alpha-CoI2 (P-3m1): theory against experiment

### Lattice constant a
| source | value | notes |
|---|---|---|
| PBE0 | 4.061 Å | calculated |
| hybrid DFT (HSE06) | 4.063 Å | calculated |
| LAK | 4.133 Å | calculated |
| PBE+U | 4.087 Å | calculated |
| DFT (r2SCAN) | 4.044 Å | calculated |
| DFT-LDA | 3.762 Å | calculated |
| PBE+D3 | 3.854 Å | calculated |
| r2SCAN+U+rVV10 | 4.039 Å | calculated |
| DFT (PBEsol) | 3.797 Å | calculated |
| DFT (PBE) | 3.889 Å | calculated |
| optB88-vdW | 3.912 Å | calculated |
| r2SCAN+D4 | 4.026 Å | calculated |
| r2SCANh | 4.06 Å | calculated |
| rev-vdW-DF2 | 3.869 Å | calculated |
| experiment | 3.96 Å | - |
| experiment | 3.968 Å | CdI2 type |

### Formation energy
| source | value | notes |
|---|---|---|
| r2SCAN+U | -0.298 eV/atom | calculated |
| optB88-vdW | -0.037 eV/atom | calculated |
| r2SCANh | -0.471 eV/atom | calculated |
| PBE0 | -0.616 eV/atom | calculated |
| DFT-LDA | -0.022 eV/atom | calculated |
| hybrid DFT (HSE06) | -0.606 eV/atom | calculated |
| rev-vdW-DF2 | -0.019 eV/atom | calculated |
| r2SCAN+U+rVV10, corrected for spin-orbit coupling | -0.26 eV/atom | calculated |
| DFT (PBE) | -0.011 eV/atom | calculated |
| DFT (PBEsol) | -0.021 eV/atom | calculated |
| PBE+U | -0.222 eV/atom | calculated |
| r2SCAN+D4 | -0.248 eV/atom | calculated |
| r2SCAN0 | -0.77 eV/atom | calculated |
| DFT (r2SCAN) | -0.262 eV/atom | calculated |
| experiment | -86 kJ/mol, or -0.297 eV/atom | formation enthalpy, 298 K |
| experiment | -21 kcal/mol, or -0.304 eV/atom | formation enthalpy, CdI2 type, 298 K |

### Density
| source | value | notes |
|---|---|---|
| r2SCAN+U+rVV10 | 5.53 g/cm³ | calculated |
| r2SCAN+U | 5.19 g/cm³ | calculated |
| r2SCAN+rVV10 | 5.66 g/cm³ | calculated |
| experiment | 5.68 g/cm³ | α |
| experiment | 5.6 g/cm³ | hexagonal, 298 K |

### Lattice constant c
| source | value | notes |
|---|---|---|
| PBE+D3 | 6.148 Å | calculated |
| DFT (PBEsol) | 6.285 Å | calculated |
| LAK | 6.796 Å | calculated |
| r2SCAN+rVV10 | 6.579 Å | calculated |
| PBE0 | 7.424 Å | calculated |
| PBE+U | 7.622 Å | calculated |
| DFT (r2SCAN) | 6.888 Å | calculated |
| r2SCAN+U+rVV10 | 6.642 Å | calculated |
| DFT-LDA | 6.039 Å | calculated |
| DFT (PBE) | 7.301 Å | calculated |
| optB88-vdW | 6.363 Å | calculated |
| MS2 | 6.913 Å | calculated |
| hybrid DFT (HSE06) | 7.411 Å | calculated |
| r2SCAN+D4 | 6.667 Å | calculated |
| experiment | 6.65 Å | - |
| experiment | 6.663 Å | CdI2 type |
| experiment | 6.66 Å | CdI2 type (C6) |

### Pressure slope of the gap
| source | value | notes |
|---|---|---|
| r2SCAN+U+rVV10 | -49.5 meV/GPa | calculated |
| experiment | -82 meV/GPa | single crystal, 298 K, charge-transfer gap, linear fit under pressure, near-IR absorption edge |

### Cohesive energy
| source | value | notes |
|---|---|---|
| DFT (r2SCAN) | 2.66 eV/atom | calculated |
| r2SCAN+rVV10 | 2.88 eV/atom | calculated |
| experiment | 2.52 eV per atom | heats of formation |